Task: estimate the DFT-r2SCAN result for Co5MoSi4 (P4/mmm, No. 123) (on the lattice of MoRu5Si4).
Answer: magnetic moment per atom 0.4 μB/atom

Q: What does WC give for Zn2CoY3 (P4/mmm, No. 123) (at 2 GPa)?
A: The magnetic moment per atom is 0.1 μB/atom.

Q: What does DFT-r2SCAN give for InCuAu2Co (P3m1, No. 156)?
A: The magnetic moment per atom is 0.4 μB/atom.

Task: estimate the DFT-r2SCAN result for NiSn2SrF8 (P2/m, No. 10) (on the lattice of SrCo2NiF8).
Answer: magnetic moment per atom 0.2 μB/atom

Q: What does DFT-r2SCAN give for CoCuCl3I (P1, No. 1)?
A: The magnetic moment per atom is 0.7 μB/atom.

Q: What does DFT-PBEsol give for C15 Fe2Zr (Fd-3m, No. 227) (-1.5% biaxial strain in the (001) plane, other dimensions held)?
A: The magnetic moment per atom is 0.9 μB/atom.
In the lab, unstrained Fe2Zr (Fd-3m) shows a saturation moment per atom of 1.153 μB (single crystal, 4.2 K, saturation magnetization).

Q: What does DFT-r2SCAN give for In2Fe5Si (Fmmm, No. 69) (remark: not the ground state)?
A: The magnetic moment per atom is 0.9 μB/atom.

Q: What does DFT-PBEsol give for VMnInF6 (P312, No. 149) (-3.6% uniaxial strain along [11-20], other dimensions held)?
A: The magnetic moment per atom is 0.8 μB/atom.

Task: estimate the vdW-DF result for AlCuCoRu (P4mm, No. 99).
Answer: magnetic moment per atom 0.3 μB/atom

Task: estimate the r2SCAN+rVV10 result for MnTe2 (manganese ditelluride) (Cmce, No. 64) (+1.6% biaxial strain in the (001) plane, other dimensions held).
Answer: magnetic moment per atom 1.1 μB/atom

Task: estimate the DFT-r2SCAN result for NiOF3 (C2/m, No. 12).
Answer: magnetic moment per atom 0.4 μB/atom

Task: estimate the LAK result for AlIrBaO6 (P-31m, No. 162).
Answer: magnetic moment per atom 0.0 μB/atom

Q: What does rVV10 give for USSe (Pnma, No. 62) (+1.5% uniaxial strain along [100])?
A: The magnetic moment per atom is 0.7 μB/atom.
Experiment gives unstrained USSe (Pnma) a saturation moment per atom of 0.3633 μB (2 K, SQUID magnetometry).

Task: estimate the SCAN+rVV10 result for MnRbTe2 (I-4m2, No. 119).
Answer: magnetic moment per atom 1.0 μB/atom

Task: estimate the MS-PBEl result for MnZrMg2N4 (P2/m, No. 10) (on the lattice of Mg2ZrTiN4).
Answer: magnetic moment per atom 0.4 μB/atom

Q: What does PBEsol+SOC give for CdCo2Nd (Pmma, No. 51) (remark: 4f moments left out)?
A: The magnetic moment per atom is 0.6 μB/atom.

Task: estimate the DFT-PBEsol result for LuNiO3 (Pnma) (+4.5% shear strain between [010] and [100]).
Answer: magnetic moment per atom 0.2 μB/atom

Q: What does rSCAN give for Co3Ge2Te2 (R-3m, No. 166)?
A: The magnetic moment per atom is 0.6 μB/atom.

Q: What does HSE12 give for Pd6MnTa (P4/mmm, No. 123) (at 10 GPa)?
A: The magnetic moment per atom is 0.6 μB/atom.

Task: estimate the DFT-PBEsol result for Cr3Te2Se2 (C2/m, No. 12) (spins alternating (010) planes).
Answer: magnetic moment per atom 0.0 μB/atom

Q: What does DFT-r2SCAN give for TiFe3Bi3CaO12 (R3, No. 146)?
A: The magnetic moment per atom is 0.8 μB/atom.

Task: estimate the DFT-PBEsol result for CuCaF6 (R-3, No. 148).
Answer: magnetic moment per atom 0.1 μB/atom

Q: What does DFT (LDA) give for Al2Co4OsCr (R-3m, No. 166)?
A: The magnetic moment per atom is 0.9 μB/atom.

Task: estimate the DFT-r2SCAN result for cubic potassium hexachlororhenate (-1.5% uniaxial strain along [001]) (remark: not the ground state).
Answer: magnetic moment per atom 0.3 μB/atom